Computed values

crystal, space group, case, method, remark, result, experiment
Ga3PAsSb(11-20) surface, "P3m1, trigonal", 4.1 Å slab, PBEsol, -, calculated bandgap 1.39 eV, -
ScAlO3, R3c, "(11-20) surface, 5.1 Å film", PBE, -, EA 2.60 eV, -
Fe4Ni(010) surface, "Fmmm, orthorhombic", 8.0 Å slab, PBEsol, -, average DOS within approximately ±0.2 eV of the Fermi level 0.962 states/eV per atom; spin polarization near the Fermi level -54.08 %; highest spin moment of any atom 2.857 μB, -
Sc2TaNbO8(001) surface, "Immm, orthorhombic", 6.8 Å slab, r2SCAN, -, surface energy σ 0.51 J m⁻², -
Ag2GeS3(100) surface, "Cmc21, orthorhombic", 17.5 Å slab, LAK, -, ionisation energy 5.83 eV, -
1T-TiSe2, -, "ultrathin sheet, thickness of 5 layers", PBEsol, -, calculated bandgap 0.00 eV, "TiSe2 (single layer, (1x1) normal phase, P-3m1): band gap = 0.1 eV (monolayer, film, 300 K, ARPES)"
YSc3AlN5, "Cm, monoclinic", -, PBE0, -, calculated maximum gap around the Fermi energy 1.984 eV; calculated occupied-unoccupied gap 1.984 eV, -
CdBr2, -, "neutral Cd vacancy defect (VCd) in a sheet, 36-atom supercell", PBE, -, ionisation energy 7.31 eV, -
MoReSe4, Cm, -, rev-vdW-DF2, doubtful: it includes the strain energy of another functional's geometry, E_f -0.36 eV atom⁻¹, -
Ag2CuSn, "Pm, monoclinic", -, MACE-MPA-0 (machine-learned potential), without LO-TO splitting, highest Γ-point phonon frequency 152 cm^-1, -
ScAgP2S6, "P-31c, trigonal", "ultrathin sheet, 1 layer thick", rev-vdW-DF2, -, EA 4.41 eV, -
KTaO3, Pm-3m, "N substituting for O, 1 in 24", MACE-MPA-0 (machine-learned potential), -, substitution energy E_sub 4.79 eV, -